Formula; Space group; Case; Theory; Remark; Volume per atom [Å³/atom]; observed
CoCN2; P6_3/mmc, #194; -; MACE-MPA-0 (machine-learned potential); -; 9; -
TiMo2; Fd-3m, #227; -; HSEsol; -; 16; -
CuAl2-type FeGe2; -; pressurized to 9 GPa; HSE06; doubtful; 14; -
ZnSe; R3m, #160; -; PBEsol; -; 22; ZnSe (F-43m): volume = 22.76 Å³/atom (diffraction)